{"formula": "orthorhombic As₃Ba₃Ga", "sg": "#62", "observed": "volume 32.41 Å³/atom (200 K, diffraction)", "xc": "r²SCAN+rVV10", "volume [Å³ per atom]": 32.4}
{"formula": "monoclinic Ca₃Cu₂In₃", "sg": "#12", "xc": "DFT (r2SCAN)", "permittivity at 633 nm (ε1)": -7.4, "permittivity at 633 nm (ε2)": 12}
{"formula": "La4AgGeO", "sg": "Cmcm", "xc": "DFT (r2SCAN)", "field gradient Vzz (O) [×10²¹ V/m²]": 4.54, "field gradient's asymmetry (O)": 0.01, "quadrupole coupling size (O) [MHz]": 2.81, "highest NQR line (O) [MHz]": 0.843}
{"formula": "Cs2Lu2Sb2S", "sg": "I4/mmm", "xc": "r²SCAN+rVV10", "mean Bader basin volume (Cs) [Å³]": 42.1, "mean Bader basin volume (Lu) [Å³]": 16.3, "mean Bader basin volume (Sb) [Å³]": 53.1, "mean Bader basin volume (S) [Å³]": 26.3}